DFT results

1. Ag3Au (Pm-3m), at the lattice parameters of Ag3In: GGA-PBE average nearest-neighbor distance 2.996 Å, mean Au-site bond distance (CN = 12) 2.996 Å
2. HfZrCN (Cm): MACE-MPA-0 (machine-learned potential) atomic volume 12 Å³ per atom
3. AlB2-type ScB2 (P6/mmm), at 6 GPa: GGA-PBE resistivity–mean free path product in the basal plane 9.181 10⁻¹⁶ Ω m², (ρλ)_c 11.30 10⁻¹⁶ Ω m²
4. B2 AuZn (Pm-3m): PW91 atomic volume 16 Å³ per atom; vs experiment: volume 15.48 Å³/atom (diffraction)
5. Co5Pd3 (C2/m): MEAM (force field) lowest optical phonon frequency at Γ (imaginary shown as negative) 112.0 cm^-1
6. NbSiC2 (P63mc), at a pressure of 16 GPa: GGA-PBE volume change -7.030 %
7. Fe3Co2Ni7 (Pmmm): EAM (force field) atomic volume 11 Å³ per atom
8. In2Sb2SeTe5 (Pm): DFT-LDA (remark: doubtful) density of states within about 0.2 eV of the Fermi energy 0.151 states/eV per atom
9. Cd4Al6O12S (I-43m): AM05 calculated lowest direct bandgap 2.935 eV
10. ordered Ta0.25Nb0.75N (P3m1): PET-OMAD-S (machine-learned potential) G_Hill 124.6 GPa, polycrystalline Young's modulus (Hill) 328.9 GPa, c11 421.3 GPa, c12 213.2 GPa, c13 247.2 GPa, c33 497.7 GPa
11. Mo4AlSe8 (F-43m): GGA-PBE atomic volume 21 Å³ per atom
12. K2CoSe2 (Ibam), non-spin-polarized: RPBE (remark: doubtful: it includes the strain energy of another functional's geometry) E − E(FM start) 583.5 meV per Co atom
13. ordered CdSe0.5Te0.5 (P3m1), at a pressure of 4 GPa: GGA-PBEsol calculated electronic band gap 0.4 eV
14. ordered Ge1.5Si1.5N4 (Pm): HSE06@PBE calculated electronic band gap 4.8 eV
15. hcp cobalt (P63/mmc): r2SCAN meta-GGA density of states within about 0.2 eV of the Fermi energy 0.724 states/eV per atom, spin polarization near EF -68.42 %, largest single-site spin moment (m_max) 1.913 μB; vs experiment: ordered moment 1.71 μB (powder, for Co)
16. rock-salt yttrium antimonide (Fm-3m): GGA-PBE compression modulus 60 GPa; vs experiment: bulk modulus 58 GPa
17. Ba2SrTi3O9 (Cmmm), (001) in-plane biaxial strain of +1.5%: GGA-PBEsol (remark: doubtful) directional harmonic mean hole mass ⟨1/mh*⟩⁻¹ 1.155 m₀
18. SnI2, sheet: GGA-PBEsol electron affinity 3.9 eV
19. niobium phosphide (NbP) (P-6m2): AM05 density of states within about 0.2 eV of the Fermi energy 0.257 states/eV per atom, average vF 3.114 10⁵ m/s
20. Cs4IrPtF12 (P-3m1): HSE06+D3(BJ) largest single-site spin moment (m_max) 0.564 μB
21. HfTe2I2, 2D sheet: HSE06@PBE calculated electronic band gap 1.8 eV
22. Pb3HfTi2O9 (P4mm): LAK (remark: doubtful: it includes the strain energy of another functional's geometry) formation energy -2.7 eV/atom
23. Pt3NiGe2Si2 (Pm), (001) in-plane biaxial strain of -1.5%: GGA-PBEsol atomic volume 15 Å³ per atom
24. ZrSi2O6 (C222): GGA-PBEsol (remark: doubtful) directional harmonic mean hole mass ⟨1/mh*⟩⁻¹ 1.959 m₀
25. ordered Sn0.5Si0.5C (P63mc): r2SCAN meta-GGA formation energy 0.3 eV/atom
26. VHI (P63/mmc): MS2 density of states within about 0.2 eV of the Fermi energy 0.683 states/eV per atom, spin polarization near EF 100 %, largest single-site spin moment (m_max) 2.586 μB
27. TiMoS4 (P-6m2), -3% biaxial strain in the (0001) plane: PBE+D3(BJ) strain energy per atom 26.82 meV/atom, average in-plane stress (tensile positive) -8.106 GPa
28. As2Se3, sheet: HSE06@PBE (remark: doubtful: the step to a band edge, which was taken from another method's bands, may not hold here) calculated electronic band gap 1.2 eV
29. ordered MoSe0.5S1.5 (P3m1): GFN1-xTB (tight binding) (remark: doubtful: it relaxed to a cell whose proportions differ from the given one's by over 8%) atomic volume 18 Å³ per atom
30. L12 Au3Ni, at a pressure of 6 GPa: GGA-PBEsol (remark: without LO-TO splitting) highest Γ-point phonon frequency 193 cm^-1
31. Hf3N4 (I-43d): r2SCAN meta-GGA unit-cell parameter a 7.534 Å, theoretical density 9.189 g/cm³, average nearest-neighbor distance 2.047 Å; vs experiment: Hf3N4 (cubic (c-Hf3N4), I-43d): density 13.06 g/cm³
32. SnSb2Se2Te2 (R3m): rev-vdW-DF2 calculated lowest direct bandgap 0.267 eV